Calculated properties

Q: What does rev-vdW-DF2 give for AuBiH4 in Cmmm, no. 65?
A: The volume is 13.0 Å³ per atom.

As measured, unstrained Sc2Si2O7 (C2/m) has a volume of 11.47 Å³/atom (diffraction).
Q: What does PET-OMAD-S (machine-learned potential) give for thortveitite-type scandium disilicate ((001) in-plane biaxial strain of -2%)?
A: The volume is 11.3 Å³ per atom.

Experiment gives PtFe3 (Pm-3m) a volume of 12.97 Å³/atom (diffraction).
Q: What does PBEsol give for PtFe3 in P4/mmm, no. 123?
A: The volume is 12.4 Å³ per atom.

Experiment gives unstrained KNbO3 (P4mm) a volume of 12.98 Å³/atom (diffraction).
Task: estimate the SevenNet-0+D3(BJ) (machine-learned potential) result for potassium niobate in Pm-3m, no. 221 ((110) in-plane biaxial strain of -0.75%).
Answer: volume 13.0 Å³ per atom

Q: What does PBEsol give for Li2PbNb2O7 in I4/mmm, no. 139?
A: The volume is 11.7 Å³ per atom.

In the lab, YAlO3 (P63/mmc) shows a volume of 12.34 Å³/atom (diffraction).
Q: What does PBE give for yttrium orthoaluminate in R32, no. 155?
A: The volume is 11.7 Å³ per atom.

Task: estimate the r2SCAN result for InGaS3 in P6_3/mmc, no. 194.
Answer: volume 21.2 Å³ per atom

Q: What does PBEsol give for SiSn in I-4m2, no. 119?
A: The volume is 21.0 Å³ per atom.

Q: What does PBEsol give for Fe3Co3Pb2C2 in Pmmm (+1% biaxial strain in the (100) plane)?
A: The volume is 11.7 Å³ per atom.

Q: What does PBE give for Ga3P2As in I-4m2, no. 119?
A: The volume is 22.2 Å³ per atom.

Task: estimate the r2SCAN result for In3Al3P3Sb2As in P1.
Answer: volume 26.0 Å³ per atom

Q: What does PET-OMat-S (machine-learned potential) give for Pd3Cu3Sn2 in R3m?
A: The volume is 15.5 Å³ per atom.

Q: What does PBEsol give for Co2AgCu in R3m, no. 160?
A: The volume is 12.3 Å³ per atom.

Task: estimate the PBE result for Pt8GeSi3 in P2/m, no. 10 ((001) in-plane biaxial strain of -0.5%).
Answer: volume 16.1 Å³ per atom

When Fe3Pd (Pm-3m) at ambient pressure is measured, the volume is 13.91 Å³/atom (diffraction).
Q: What does MEAM (force field) give for L12 Fe3Pd (P = 3 GPa, initial space group P4/mmm)?
A: The volume is 12.5 Å³ per atom.

In experiments on unstrained YOCl (P4/nmm), the volume is 16.75 Å³/atom (diffraction).
Task: estimate the PBEsol result for matlockite-type yttrium oxychloride ((001) in-plane biaxial strain of +3%).
Answer: volume 16.7 Å³ per atom

Q: What does PBE give for GaAlO3 in I4/mcm, no. 140?
A: The volume is 9.8 Å³ per atom.

As measured, Cu3PS4 (Pmn21) has a volume of 17.52 Å³/atom (diffraction).
Q: What does PBEsol give for Cu3PS4 in Pm?
A: The volume is 17.2 Å³ per atom.

As measured, W (Im-3m) has a volume of 15.85 Å³/atom (298 K, diffraction).
Q: What does PBE give for tungsten?
A: The volume is 16.1 Å³ per atom.

Task: estimate the rev-vdW-DF2 result for Ga2PI in R3m, no. 160.
Answer: volume 28.2 Å³ per atom

Task: estimate the PBEsol result for Zn3SSeTe in Imm2, no. 44.
Answer: volume 23.1 Å³ per atom

Task: estimate the PBE+D3(BJ) result for LiAgH2O2 in Pm, no. 6.
Answer: volume 10.5 Å³ per atom

Task: estimate the SevenNet-l3i5 (machine-learned potential) result for Na2LaYO4 in C2/m, no. 12.
Answer: volume 15.4 Å³ per atom

Q: What does PBE give for Bi2RuFeO6 in R3, no. 146 (under uniaxial strain of -1.5% in the [0001] direction)?
A: The volume is 12.7 Å³ per atom.